{"compound": "GaPt₃Y₄", "space_group": "Pmm2", "system": "+2% biaxial strain in the (001) plane", "method": "LDA", "electronic density of states near the Fermi level (within about 0.2 eV) [states/eV per atom]": 0.660}
{"compound": "silver tricyanomethanide (AgC₄N₃)", "space_group": "Ima2", "system": "+1.6% biaxial strain in the (010) plane", "method": "TASK", "theoretical Eg (direct) [eV]": 4.263}
{"compound": "ordered Sc₀.₁₂₅Al₀.₇₅Ga₀.₁₂₅N", "space_group": "P3m1", "method": "WC", "average volume per atom [Å³/atom]": 11}
{"compound": "C₄H₁₂Cl₂CoN₂₀", "space_group": "P4nc", "system": "at 8 GPa", "method": "PBEsol", "average volume per atom [Å³/atom]": 8, "lab value": "C4H12Cl2CoN20 (P4nc) at ambient pressure: volume 10.23 Å³/atom (153 K, diffraction)"}
{"compound": "K3AlF6", "space_group": "Fm-3m", "system": "-2% biaxial strain in the (001) plane", "method": "LDA", "theoretical Eg (direct) [eV]": 6.230}
{"compound": "Ni₂RhRu₂Ti₅", "space_group": "R3̄m", "method": "SevenNet-l3i5 (machine-learned potential)", "bulk elastic modulus [GPa]": 188}
{"compound": "N₂TeU₂", "space_group": "P3̄m1", "method": "PBEsol", "Debye temperature derived from elastic moduli [K]": 307.7}
{"compound": "C₁₀H₈Cl₂CuI₂N₂", "space_group": "P1̄", "system": "+1.5% uniaxial strain along [100]", "method": "r²SCAN+D3(BJ)", "remark": "doubtful", "electron effective mass [m₀]": 3.38}
{"compound": "ordered In₀.₆Ga₀.₄As", "space_group": "C2", "method": "r²SCAN+D4", "theoretical Eg (direct) [eV]": 0.346}
{"compound": "Ag₃CuS₂", "space_group": "I4₁/a", "system": "+1.6% biaxial strain in the (001) plane", "method": "PBEsol", "remark": "doubtful: two programs disagree under PBEsol", "k (589 nm)": 1.270}
{"compound": "CdSnN2", "space_group": "I41/amd", "method": "r2SCAN", "density ρ [g cm⁻³]": 8.281, "⟨dNN⟩ [angstrom]": 2.191, "a-axis lattice constant [angstrom]": 4.635, "lattice parameter c [angstrom]": 9.677, "mean Sn-site bond distance (CN = 6) [angstrom]": 2.270}
{"compound": "ordered In₀.₂₅Ga₀.₇₅Ni", "space_group": "R3̄m", "method": "r2SCAN", "E_form [eV/atom]": -0.3}
{"compound": "CoIrMgZr", "space_group": "P4̄3m", "method": "r2SCAN", "electronic density of states near the Fermi level (within about 0.4 eV) [states/eV per atom]": 0.445, "near-EF spin polarization [%]": -23.09, "maximum local spin moment [μ_B]": 1.318}
{"compound": "GaIr₄Mn₃", "space_group": "Pmmm", "system": "-2.4% biaxial strain in the (001) plane", "method": "r2SCAN", "total magnetic moment per atom [μB/atom]": 1.3}
{"compound": "C10H6Cl2N2S2", "space_group": "P-1", "system": "at 3 GPa", "method": "DD-r²SCANH", "theoretical Eg (direct) [eV]": 3.999}
{"compound": "tetragonal yttrium niobate", "space_group": "I4₁/a", "system": "+2% biaxial strain in the (001) plane", "method": "PBEsol", "median optical transition energy E_med [eV]": 7.769, "average in-plane normal stress (+ tensile, − compressive) [GPa]": 6.159}